Task: estimate the revPBE+D3 result for perovskite KMgF3.
Answer: electronic permittivity 2.05
In the lab, it shows an electronic permittivity of 2.04 (cubic perovskite).

Q: What does DFT-PBE give for fergusonite LaNbO4 (space group C2/c)?
A: The electronic permittivity is 4.60.

Q: What does DFT-PBE give for LiMgPO4 (space group Pnma, #62)?
A: The electronic permittivity is 2.69.

Task: estimate the r2SCAN+D3 result for scheelite-type NaIO4 (space group I4_1/a, #88).
Answer: electronic permittivity 3.04

Task: estimate the PBE0 result for cubic perovskite KTaO3.
Answer: electronic permittivity 4.48
Experimentally, it has an electronic permittivity of 4.3 (single crystal, infrared reflectivity).

Q: What does HSEsol give for ZnMoO4 (space group P-1)?
A: The electronic permittivity is 3.33.

Q: What does r2SCAN+rVV10 with independent particles and r2SCAN+rVV10's gap give for stibnite Sb2S3 (space group Pnma, #62) (geometry from r2SCAN plus rVV10 nonlocal correlation)?
A: The electronic permittivity is 12.4.
In experiments on it, the electronic permittivity is 9.5 (along c, 320 K, infrared reflectance).

Task: estimate the RPBE result for CaTa2O6 (space group Pnma, #62).
Answer: electronic permittivity 4.82

Q: What does PBE+D3 give for spinel ZnGa2O4?
A: The electronic permittivity is 4.24.
In experiments on it, the electronic permittivity is 3.78 (single crystal, infrared ellipsometry).

Q: What does B3LYP give for rhombohedral KIO3?
A: The electronic permittivity is 2.91.

Q: What does DFT-PBE give for ErFeO3 (space group Pnma, #62)?
A: The electronic permittivity is 11.9.

Q: What does revPBE+D3 give for CdCl2-type CoCl2 (space group R-3m) (remark: D3 may have made this false)?
A: The electronic permittivity is 6.49.